PBEsol+SOC gives Rb2NaHoF6 in I4/m (remark: doubtful) a max. atomic spin moment m_s of 3.748 μB and a maximum absolute m_orb over all atomic sites of 3.047 μB.
r²SCAN+rVV10 gives Mo replacing Al (MoAl) (6-fold site) in θ-alumina in C2/m (1 in 12) (remark: doubtful: differences from other cells or methods may come from unequal k-meshes, smearings or other settings) a max. atomic spin moment m_s of 1.907 μB.
DFT (PBEsol) gives GdInS2 in R-3m a max. atomic spin moment m_s of 6.771 μB.
r²SCAN+rVV10 gives a neutral Cs vacancy (11-fold site) in Cs2Sb in Pnma (48-atom cell) (remark: doubtful: the result may have an error that comes from the set-up or the analysis) a max. atomic spin moment m_s of 0.066 μB.
HSE06 hybrid DFT gives NpO2F2 (neptunyl fluoride) in R-3m a max. atomic spin moment m_s of 1.119 μB.
r2SCAN meta-GGA predicts that N replacing O (NO) (next to 2 Sc and 1 Ta) in Sc2TaNbO8 in Immm (12.5% N) (remark: doubtful) has a max. atomic spin moment m_s of 0.553 μB.
N12 gives Cs2SrMnBr6 in P-3m1 a max. atomic spin moment m_s of 4.349 μB.
DFT (PBEsol) predicts that a (110) slab of inverse Heusler Mn2FeGa in F-43m (8.0 Å film) (remark: doubtful: the cells may be in different spin or electronic states, so their differences needn't come from the stated change) has a max. atomic spin moment m_s of 3.035 μB.
DFT-LDA predicts that MnPtSeS3 in Pm (remark: not the ground state) has a max. atomic spin moment m_s of 2.786 μB.
mBJ predicts that Sr2ZrMnO6 in Fm-3m (remark: not the ground state) has a max. atomic spin moment m_s of 2.548 μB.
r2SCAN meta-GGA gives the (11-20) surface of RuCoPbO6 in P312 (10.1 Å film) (remark: doubtful) a max. atomic spin moment m_s of 1.914 μB.
HSE12s gives the (11-20) surface of CrZrCN in R3m (6.3 Å film) (remark: not the ground state) a max. atomic spin moment m_s of 2.545 μB.
r2SCAN meta-GGA predicts that a neutral In vacancy (VIn) (site 1 of 2) in In2AlP3 in P2_1 (24-atom cell) has a max. atomic spin moment m_s of 0.306 μB.
r2SCAN meta-GGA gives MnCr2SnO6 in R3 a max. atomic spin moment m_s of 4.269 μB.
r2SCAN meta-GGA gives Mn substituting for Cu in CoAg2Cu in Pmm2 (25% Mn) a max. atomic spin moment m_s of 4.121 μB.
DFT (PBEsol) gives CsMnBr3 in P63/mmc (remark: not the ground state) a max. atomic spin moment m_s of 4.457 μB. When it is measured, the ordered moment is 3.3 μB (for Mn, neutron diffraction).